First-principles data

We ran DFT-r2SCAN on La3TiAl2O9 (Cmmm) ((001) biaxial strain, ε = +1.6%) and found that its volume is 11.5 Å³/atom.
We ran DFT-PBEsol on TiMoCSn (Pmm2) (at 1.5 GPa) and found that its lattice constant a is 2.999 Å, its lattice constant b is 3.050 Å, its lattice constant c is 7.459 Å, its density is 6.683 g/cm³, its mean distance to the nearest neighbour is 2.198 Å and its shortest distance from Mo to its first shell of neighbours is 1.963 Å.
In experiments on HgTe (F-43m), the band gap is 0.0 eV (300 K). When rock-salt HgTe is calculated with HSE03, the computed band gap is 0.00 eV.
We ran DFT-PBEsol on Fe3Co10Pt (P3m1) ((0001) biaxial strain, ε = -1%) and found that its volume is 10.9 Å³/atom.
When Ho2Y2Ni9Ge5 (R-3m) is calculated with DFT-PBE, the volume is 15.3 Å³/atom.
When InCuNiSn (Pmm2) (lattice fixed to that of AgCuNiSn) is calculated with DFT-PBEsol, the mean distance to the nearest neighbour is 2.591 Å and the mean distance from the In site to its 12 nearest neighbours is 2.777 Å.
When Hg4SSe3 (P3m1) is calculated with PET-MAD-S 1.6 (machine-learned potential), the shear modulus (Hill average) is 14.47 GPa, the Young's modulus (Hill average) is 39.46 GPa, the elastic constant C11 is 67.33 GPa, the elastic constant C12 is 40.79 GPa, the elastic constant C13 is 33.97 GPa and the elastic constant C33 is 81.41 GPa.
We ran PW91 on HfTi3Si4 (Pmn21) (-1.5% biaxial strain in the (001) plane, other dimensions held) and found that its energy relative to the unstrained cell is 8.076 meV/atom and its mean in-plane stress, positive in tension is -5.732 GPa.
When GaIn4P5 (Imm2) (at a pressure of 0.5 GPa) is calculated with revTPSS, the mean electron effective mass is 0.07 m_e.
When MgSbF5 (P21/c) ((010) biaxial strain, ε = +0.8%) is calculated with PET-MAD-S 1.6 (machine-learned potential), the energy relative to the unstrained cell is 0.408 meV/atom and the mean in-plane stress, positive in tension is 0.584 GPa.
When Li2AuBi (F-43m) (at a pressure of 7.5 GPa) is calculated with PBEsol+SOC (remark: doubtful: the k-mesh, or the interpolation on it, may be too coarse), the density of states within about 0.2 eV of the Fermi level is 0.083 states/eV per atom.
We ran DFT (LDA) on GeSi4C (Imm2) (+1% uniaxial strain along [001]) and found that its lattice constant a is 3.554 Å, its lattice constant b is 3.619 Å, its lattice constant c is 15.63 Å, its density is 3.254 g/cm³, its mean distance to the nearest neighbour is 2.169 Å and its shortest distance from Ge to its first shell of neighbours is 2.114 Å.
We ran DFT-PBEsol on La2GeSiO7 (Cm) (remark: without LO-TO splitting) and found that its highest zone-center phonon frequency is 947 cm-1.
We ran DFT-PBEsol on a sheet of HgBiSe2S and found that its electron affinity is 4.53 eV.
When CaZnO2 (P-4m2) ((001) biaxial strain, ε = -1.5%) is calculated with PBE0@PBE, the computed band gap is 3.88 eV.
When RuCo2NiSi8 (P4/mmm) (at a pressure of 6 GPa) is calculated with SevenNet-l3i5 (machine-learned potential), the volume is 13.0 Å³/atom.
We ran rev-vdW-DF2 on GeSc2Se2Te2 (Imm2) and found that its volume is 26.7 Å³/atom.
When unstrained NbC (Fm-3m) is measured, the volume is 11.16 Å³/atom (diffraction). When B1 NbC ((001) biaxial strain, ε = +1.6%) is calculated with PET-MAD-S 1.6 (machine-learned potential), the volume is 11.7 Å³/atom.
We ran MACE-MPA-0 (machine-learned potential) on La2YSc3O9 (P-3m1) and found that its volume is 13.5 Å³/atom.
We ran DFT-r2SCAN on InGa5N6 (Cm) (lattice fixed to that of InAl5N6) and found that its hole mass (harmonic mean over directions) is 0.556 m_e.
We ran DFT-PBEsol on MgAg2In (Fm-3m) (-3% uniaxial strain along [111]) (remark: doubtful: the k-mesh, or the interpolation on it, may be too coarse) and found that its density of states within about 0.2 eV of the Fermi level is 0.203 states/eV per atom and its mean Fermi velocity is 13.95 10⁵ m/s.
We ran HSE06@PBE on Hg3SO6 (P3121) (+2.4% biaxial strain in the (0001) plane) and found that its computed smallest direct gap is 1.880 eV.
We ran HSE03 on Mg4As2O9 (P-3) (at a pressure of 8 GPa) and found that its computed smallest direct gap is 3.087 eV.
Experimentally, Si3N4 (γ, spinel, Fd-3m) has a band gap of 5.05 eV. When beta-Si3N4 (initialized in the P63 phase) is calculated with PBE0@PBE, the computed smallest direct gap is 6.744 eV.
We ran DFT-PBE on ScTaCl8 (P2) (shear strain of +6.75% between the [010] and [100] directions) and found that its mean electron effective mass is 2.73 m_e.
In the lab, unstrained CuTlSe2 (I-42d) shows a volume of 24.81 Å³/atom (diffraction). When chalcopyrite CuTlSe2 ((110) biaxial strain, ε = -2.25%) is calculated with PET-OMAD-S (machine-learned potential), the volume is 24.5 Å³/atom.
We ran PET-OMat-S+D3(BJ) (machine-learned potential) on BaSrZr2O6 (P4/mmm) ((001) biaxial strain, ε = +1.2%) and found that its volume is 14.9 Å³/atom.
We ran revPBE on a two-dimensional (2D) nanosheet of Al2SeS (+1% in-plane biaxial strain) and found that its lowest optical phonon at the zone centre (negative if imaginary) is 72.92 cm⁻¹.
When SnGe2SiO8 (Imm2) is calculated with DFT-r2SCAN, the volume is 9.6 Å³/atom.
We ran revPBE on HfZrO4 (Pc) and found that its computed band gap is 3.85 eV.
We ran WC on ScNbO4 (P-4m2) and found that its volume is 10.4 Å³/atom.
We ran DFT-r2SCAN on Ag3In2Sn (P4/mmm) and found that its volume is 20.9 Å³/atom.